MoVF6 in R-3, #148 by r2SCAN+rVV10 → volume 12.6 Å³ per atom
IrLaSi in P213, #198 by PBE → volume 22.1 Å³ per atom [lab value: volume = 21.47 Å³/atom (diffraction)]
CsAg in Pm-3m by PBE → volume 46.5 Å³ per atom
MoMnKF6 in Pmmm, #47 by r2SCAN+U → volume 16.1 Å³ per atom
Cs2NaInF6 in Fm-3m by PBE0 → volume 18.0 Å³ per atom [lab value: volume = 17.65 Å³/atom (diffraction)]
SrIn2P2 in P63/mmc by HSEsol → volume 25.5 Å³ per atom [lab value: volume = 25.86 Å³/atom (90 K, diffraction)]
TaP in P-6m2, #187 by r2SCAN → volume 15.8 Å³ per atom
BeNaP in P63/mmc, #194 by HSEsol → volume 16.8 Å³ per atom